DFT results

CuBTe2 (I-42d) by HSE06+D3 -> static dielectric constant κ 9.8
hexagonal NbB2 by anisotropic Eliashberg theory in PBEsol -> superconducting critical temperature Tc (anisotropic Migdal–Eliashberg) 9.2 K; vs experiment: superconducting temperature 0.6 K (AlB2 type)
rhombohedral MgGe4Se5 (R3m) by r2SCAN+rVV10 -> mean atomic volume 21.8 Å^3/atom
cubic CaO (Fm-3m), temperature: 300, grain: 20 by Boltzmann equation in PET-MAD, on a structure that the potential relaxed and DFT didn't -> mean LTC at 300 K (phonon Boltzmann equation, machine-learned force field) 27.21 W m-1 K-1, maximum directional lattice thermal conductivity κ_lat at T = 300 K (BTE with MLIP force constants) 27.21 W m-1 K-1, smallest principal value of the MLIP-based BTE lattice thermal conductivity tensor at 300 K 27.21 W m-1 K-1, ratio of κL along the most conductive direction to that along the least conductive at 300 K (Boltzmann transport, ML interatomic potential) 1.00, mean phonon thermal conductivity κph at 300 K for isotopically pure material (Boltzmann transport, machine-learned force field) 28.36 W m-1 K-1, phonon ⟨Γ/ω⟩ at 300 K (MLIP, BTE) 1.62 %; vs experiment: CaO (rock salt, Fm-3m): thermal conductivity 29 W/(m K) (293 K)
orthorhombic LaZnO2F (Pnma) by HSE06 -> theoretical band-gap energy 3.87 eV
Y2PaRu2 (Immm) by r²SCAN -> mean atomic volume 22.9 Å^3/atom
orthorhombic Cs3NaHf2O6 (Ima2) by r²SCAN -> magnetization M 0.00 Bohr magnetons per atom
tetragonal Mn4Ni2Al3 (I4/mmm) by r²SCAN -> shear modulus 67 GPa, Young's modulus 161 GPa
triclinic Ge5As5P16 (P-1) by r2SCAN+rVV10 -> mean atomic volume 22.2 Å^3/atom
monoclinic Si2TeS (Cc), temperature: 300 by r2SCAN+rVV10 -> lattice contribution to the c-axis thermal conductivity at 300 K from Boltzmann transport theory at the r2SCAN level 0.71 W m-1 K-1
orthorhombic Na2S7 (Pbcn), temperature: 300 by Boltzmann equation in r2SCAN (remark: relaxed again to an a axis 7% shorter than its try's) -> mean phonon Γ/ω at 300 K (r2SCAN BTE) 10.12 %
pyrite-type SnO2 by HSE06 -> theoretical minimum direct energy gap 2.79 eV, mass density 7.61 g/cm^3, energy relative to competing phases 115 meV/atom; vs experiment: SnO2 (rutile, P42/mnm): band gap 3.6 eV (direct, low temperature); SnO2 (tetragonal, hexagonal or orthorhombic): density 6.95 g/cm³
cubic SiS2 (I2_13) by an optimally tuned hybrid -> theoretical band-gap energy 5.28 eV
hexagonal BaGeO3 (P6_3cm), temperature: 300 by r²SCAN -> r2SCAN Boltzmann-transport lattice thermal conductivity κl along the best-conducting direction at 300 K 14.74 W m-1 K-1, 4ph scattering rate Γ_4ph normalised by the total rate for heat-carrying modes at 300 K (BTE with r2SCAN force constants) 9.3 %, thermal-conductivity-weighted median phonon mean free path at 300 K from r2SCAN BTE calculations 14.8 nm, lattice contribution to the c-axis thermal conductivity at 300 K from Boltzmann transport theory at the r2SCAN level 14.74 W m-1 K-1
orthorhombic epsilon-Ga2O3 by r²SCAN -> shear modulus 77 GPa, Young's modulus 205 GPa; vs experiment: Ga2O3 (Pna21): Young's modulus 256.1 GPa (film, (001) face, nanoindentation); Ga2O3 (β, C2/m): shear modulus 88 GPa (single crystal)
Zr2Co2SnTe (P-4m2), (201) surface, no spin by r2SCAN+rVV10 (remark: may be polar) -> surface energy σ 2.10 J/m^2